## B20 MnSi
HSEsol results
site-resolved spin magnetic moment of Mn: 3.14 μ_B
expt.: ordered moment = 0.4 μB (B20, for Mn, approximate, helical ordered state)

## BiMn$_{2}$O$_{5}$ (#55)
DFT-PBE results
site-resolved spin magnetic moment of Mn: 3.00 μ_B

## scacchite (MnCl2) (R-3m)
RPBE results
site-resolved spin magnetic moment of Mn: 4.42 μ_B

## D8₈ Mn$_{5}$Si$_{3}$
revPBE results
site-resolved spin magnetic moment of Mn: 2.81 μ_B
expt.: ordered moment = 2.3 μB (for Mn, the largest of the sites' moments)

## Pb$_{2}$MnO$_{4}$ (#114)
vdW-DF3-opt2 results
site-resolved spin magnetic moment of Mn: 2.32 μ_B

## MnNb2O6 (Pbcn)
B3LYP results
site-resolved spin magnetic moment of Mn: 4.23 μ_B

## MnNi (#123)
vdW-DF3-opt2 results
site-resolved spin magnetic moment of Mn: 2.93 μ_B
site-resolved spin magnetic moment of Ni: 0.00 μ_B
expt.: MnNi (tetragonal, P4/mmm): ordered moment = 4 μB (for Mn, 0 K)

## Heusler Mn$_{2}$VGa
revTPSS results
site-resolved spin magnetic moment of Mn: 1.40 μ_B
site-resolved spin magnetic moment of V: 0.78 μ_B
expt.: ordered moment = -1.28 μB (for Mn, 295 K, neutron diffraction at room temperature), ordered moment = 0.71 μB (for V, 295 K, neutron diffraction at room temperature)

## MnPS$_{3}$ (#12), on the r2SCAN+rVV10 structure
r2SCAN with its own U and V results
site-resolved spin magnetic moment of Mn: 4.53 μ_B
expt.: ordered moment = 4.43 μB (for Mn, by neutron diffraction)

## CuAu-I-type MnPt
BEEF-vdW results
site-resolved spin magnetic moment of Mn: 3.86 μ_B
expt.: ordered moment = 4.3 μB (for Mn, atomically ordered)

## Mn$_{2}$Al$_{3}$Si$_{3}$O$_{11}$(OH)$_{3}$ (#11)
B3LYP results
site-resolved spin magnetic moment of Mn: 4.29 μ_B

## pyrite-type MnTe2 (Pa-3)
LAK results
site-resolved spin magnetic moment of Mn: 4.49 μ_B
expt.: ordered moment = 5 μB (pyrite, for Mn)

## crednerite CuMnO$_{2}$
optB88-vdW results
site-resolved spin magnetic moment of Mn: 3.10 μ_B
expt.: ordered moment = 3.03 μB (for Mn, roughly, at 4 K, by neutron diffraction, on a powder)

## braunite (Mn$_{7}$SiO$_{12}$)
BLYP results
site-resolved spin magnetic moment of Mn: 3.83 μ_B

## Mn$_{3}$B$_{4}$ (#71)
DFT-PBEsol results
site-resolved spin magnetic moment of Mn: 1.51 μ_B
expt.: ordered moment = 0.44 μB (orthorhombic, for Mn, 4.2 K, Mn II site)

## L12 Mn$_{3}$Ir
BEEF-vdW results
site-resolved spin magnetic moment of Mn: 2.96 μ_B
expt.: ordered moment = 2.6 μB (L12 (AuCu3 type), for Mn)